First-principles data

With r2SCAN, we obtain for Ca2PI (R-3m) an electronic contribution to the dielectric constant from r2SCAN of 5.38.
Calculations on Ba2LaSbO6 (R-3) with r2SCAN yield an electronic contribution to the dielectric constant from r2SCAN of 4.01.
With r2SCAN, we obtain for Ca<sub>2</sub>GaPN<sub>4</sub> (Pmn2<sub>1</sub>) an electronic contribution to the dielectric constant from r2SCAN of 4.92.
Calculations on AgCuGa2Te2Se2 (C2) with r2SCAN yield an electronic contribution to the dielectric constant from r2SCAN of 10.01.
Calculations on SiSe (silicon monoselenide) (Pmna) with r2SCAN yield an electronic contribution to the dielectric constant from r2SCAN of 5.76.
With r2SCAN, we obtain for LaTaN<sub>3</sub> (P2<sub>1</sub>/c) an electronic contribution to the dielectric constant from r2SCAN of 10.16.
Calculations on Cd4ZnTe5 (R3m) with r2SCAN yield an electronic contribution to the dielectric constant from r2SCAN of 7.60.
With r2SCAN, we obtain for MgBe2Te3 (Cc) an electronic contribution to the dielectric constant from r2SCAN of 6.28.
With r2SCAN, we obtain for LaCuS<sub>2</sub> (P2<sub>1</sub>/c) an electronic contribution to the dielectric constant from r2SCAN of 8.23.
With r2SCAN, we obtain for Aurivillius-phase barium bismuth niobate an electronic contribution to the dielectric constant from r2SCAN of 5.98.
Calculations on Rb<sub>2</sub>LiGaF<sub>6</sub> (R-3m) with r2SCAN yield an electronic contribution to the dielectric constant from r2SCAN of 2.14.
With r2SCAN, we obtain for Mg2SCl2 (P-3m1) an electronic contribution to the dielectric constant from r2SCAN of 3.27.
With r2SCAN, we obtain for Ba4Zr3O10 (I4/mmm) an electronic contribution to the dielectric constant from r2SCAN of 4.32.
Calculations on InSbSe (C2/m) with r2SCAN yield an electronic contribution to the dielectric constant from r2SCAN of 14.06.
With r2SCAN, we obtain for CuIn<sub>4</sub>AlSe<sub>8</sub> (P-42m) an electronic contribution to the dielectric constant from r2SCAN of 7.63.
Calculations on α-hafnium oxide phosphate with r2SCAN yield an electronic contribution to the dielectric constant from r2SCAN of 3.12.
With r2SCAN, we obtain for Cu2In2SeS3 (C2) an electronic contribution to the dielectric constant from r2SCAN of 9.81.
With r2SCAN, we obtain for Ba<sub>3</sub>WO<sub>6</sub> (tribarium tungstate) (Fm-3m) an electronic contribution to the dielectric constant from r2SCAN of 4.18.
With r2SCAN, we obtain for wolframite-type scandium niobate an electronic contribution to the dielectric constant from r2SCAN of 4.99.
When PbZr0.5Ti0.5O3 (perovskite, P4mm) is measured, the electronic permittivity is 5.64 (film, spectroscopic ellipsometry). With r2SCAN, we obtain for Pb<sub>2</sub>ZrTiO<sub>6</sub> (PZT 50/50) (P4mm) an electronic contribution to the dielectric constant from r2SCAN of 5.78.
With r2SCAN, we obtain for GaAl<sub>2</sub>N<sub>3</sub> (Cm) an electronic contribution to the dielectric constant from r2SCAN of 4.56.
With r2SCAN, we obtain for PbCrO<sub>4</sub> (lead chromate) (P2<sub>1</sub>/c) an electronic contribution to the dielectric constant from r2SCAN of 4.85.
With r2SCAN, we obtain for In<sub>3</sub>GaP<sub>4</sub> (P-43m) an electronic contribution to the dielectric constant from r2SCAN of 9.63.
Calculations on chalcopyrite CuAlS2 (I-42d) with r2SCAN yield an electronic contribution to the dielectric constant from r2SCAN of 5.91.
With r2SCAN, we obtain for La<sub>3</sub>Zn<sub>3</sub>Ge<sub>2</sub>SbO<sub>14</sub> (P321) an electronic contribution to the dielectric constant from r2SCAN of 3.74.
Calculations on α-thorium silicate with r2SCAN yield an electronic contribution to the dielectric constant from r2SCAN of 3.51.
Calculations on stannite copper zinc silicon sulfide with r2SCAN yield an electronic contribution to the dielectric constant from r2SCAN of 6.76.
Calculations on Cu<sub>2</sub>In<sub>2</sub>Te<sub>3</sub>S (C2) with r2SCAN yield an electronic contribution to the dielectric constant from r2SCAN of 11.34.
Calculations on BiCdO<sub>2</sub>Br (I4mm) with r2SCAN yield an electronic contribution to the dielectric constant from r2SCAN of 5.27.
Calculations on Ba<sub>2</sub>ZnO<sub>3</sub> (C2/c) with r2SCAN yield an electronic contribution to the dielectric constant from r2SCAN of 4.03.
Calculations on HgCd<sub>3</sub>S<sub>4</sub> (P-43m) with r2SCAN yield an electronic contribution to the dielectric constant from r2SCAN of 6.25.
With r2SCAN, we obtain for SbP2O7 (P21/c) an electronic contribution to the dielectric constant from r2SCAN of 2.95.